Calculated properties

[EAM (force field)] Ni₅Co [P4/mmm]: volume per atom = 10.9 Å³/atom
[r2SCAN] In₅PdY₂Dy [Amm2]: volume per atom = 24.2 Å³/atom
[MACE-MPA-0 (machine-learned potential)] Ga₂Al₂Se₃S₂ [Cm]: volume per atom = 21.4 Å³/atom
[PBEsol] Cs3Rb2AuBi2 [R-3m]: volume per atom = 43.5 Å³/atom
[PET-OMat-S+D3(BJ) (machine-learned potential)] Te₂As₂S [R3̄m]: volume per atom = 24.8 Å³/atom
[PBEsol] CuAgHf [P4/mmm]: volume per atom = 16.3 Å³/atom
[r2SCAN] iron(II) pyrophosphate (Fe₂P₂O₇) [C2/m]: volume per atom = 11.0 Å³/atom; vs expt.: Fe2P2O7 (P21/c): volume = 11.11 Å³/atom (298 K, diffraction)
[r2SCAN] Sn₃TeO₄Br₂ [Amm2]: volume per atom = 19.9 Å³/atom
[r2SCAN] AuK₂Br₄ [P4/mmm]: volume per atom = 34.2 Å³/atom
[PET-OMAD-S (machine-learned potential)] Pt₂WMo [C2/m]: volume per atom = 15.0 Å³/atom
[r2SCAN] AlInV₄C₂ [P6̄m2]: volume per atom = 12.5 Å³/atom
[MACE-MPA-0 (machine-learned potential)] Bi₄PtNiRu₂Ti₄ [I4̄]: volume per atom = 20.4 Å³/atom